1. CaF2-type FeSi2: r2SCAN mean atomic volume 13 Å3/atom [observed: FeSi2 (P4/mmm): volume = 12.47 Å³/atom (diffraction)]
2. Sr2BiScO6 (space group P21/c): perturbation theory (r2SCAN) clamped-ion permittivity ε∞ used for AMSET transport calculations 4.4
3. GaVO4 (space group I-4), (112)-oriented surface: r2SCAN specific surface energy 0.7 J m⁻²
4. W2SbAs3O12 (space group Pm), temperature: 900, bands: hse06, carriers: electrons, doping: 19: AMSET without the carriers' screening of phonons (r2SCAN's bands fitted to HSE06's, without spin-orbit coupling) μe (AMSET, 900 K) 2 cm²/Vs, electron mobility μe at 900 K along the second-highest-mobility axis (AMSET) 2 cm²/Vs, POP share of the total electron scattering rate at 900 K (pure crystal) 66 %, 1/τ_POP (electrons, pure crystal, 900 K) 581.5 per ps, electron drift mobility μ computed using AMSET at a carrier density of 10¹⁹ cm⁻³ and 900 K 2 cm²/Vs, σ (AMSET, ne = 10¹⁹ cm⁻³, T = 900 K) 2 S/cm
5. Ba3Sn5 (space group Cmcm), (221)-oriented surface: r2SCAN (remark: perhaps lowered by a distortion) specific surface energy 0.5 J m⁻²
6. chalcopyrite CuBSe2 (space group I-42d), gap: HSE06, wavelength: 589, thickness: 500: r2SCAN+rVV10 with independent particles and HSE06's gap, at long wavelengths independent-particle refractive index in the long-wavelength limit 2.848, independent-particle birefringence Δn in the long-wavelength limit 0.023
7. MoF6 (space group Pnma), (201)-oriented surface: r2SCAN+rVV10 specific surface energy 0.1 J m⁻²
8. ordered Ga1.5Al0.5O3 (space group P-1): r2SCAN lattice thermal conductivity along the most conductive direction at 300 K (r2SCAN) 17.49 W/(m·K)
9. La2InTe (space group Cmcm): Ziman's formula (on r2SCAN's electron-phonon coupling, with PBEsol's spin-orbit correction) phonon-limited TCR at 300 K (r2SCAN, including any SOC correction) 0.343 % per K
10. K2HgSnTe4 (space group I-42m): r2SCAN mean atomic volume 35 Å3/atom
11. In6TeO12 (space group R-3): r2SCAN E_f -1.7 eV per atom
12. Ca2Pd3Ge (space group R-3m): r2SCAN G 36 GPa, elastic modulus (E) 97 GPa
13. In2ZrSe3 (space group P21/m): r2SCAN ρ 5.41 g/cc, energy above the convex hull of competing phases 39 meV/atom, cohesive energy per atom 3.99 eV per atom
14. Pd7Se2 (space group P21/c): r2SCAN+rVV10 width of the spectral range with hyperbolic behavior 0.00 eV, CIELAB chroma 3, L* value 76, color coordinate a* 1, CIE b* 3, plasma energy (minimum over polarisation directions) 2.27 eV
15. Cu13Si2 (space group P-1): r2SCAN+rVV10 magnetic moment 0.0 μ_B/atom
16. LaPd5 (space group P6/mmm): PBEsol electron-phonon-coupling-weighted log-average phonon energy 8.3 meV, London penetration depth λL in the clean limit 62 nm, ξ_clean 253 nm, superconducting gap variation over the Fermi surface 116 %, λep⟨(ħω)²⟩ 73 meV²
17. NaCl-type ThN, (100)-oriented surface: r2SCAN workfunction 2.2 eV [observed: ThN (Fm-3m): work function = 3.1 eV]
18. Mg2HgSe3 (space group Cc), (101)-oriented surface: r2SCAN specific surface energy 0.4 J m⁻²
19. Mn4Ta2O9 (space group P-3c1): r2SCAN+U lowest zone-center optical phonon frequency 61 cm⁻¹
20. BaZnCl4 (space group Pnna): r2SCAN's bands fitted to HSE06's (with spin-orbit coupling) SOC-included HSE06 gap of the input bands 6.24 eV
21. ilmenite-type MgSnO3: DD-r2SCANH with spin-orbit coupling DD-r2SCANH minimum direct gap minus fundamental gap 0.20 eV
22. In3Ga5O12 (space group Ia-3d): HSE06 computed Eg 3.4 eV
23. GdYV2O8 (space group I-4m2): r2SCAN+U mean atomic volume 14 Å3/atom
24. CsHgI3 (space group Pmma): r2SCAN+rVV10 ρ 5.39 g/cc, energy above the convex hull of competing phases 28 meV/atom, cohesive energy per atom 2.07 eV per atom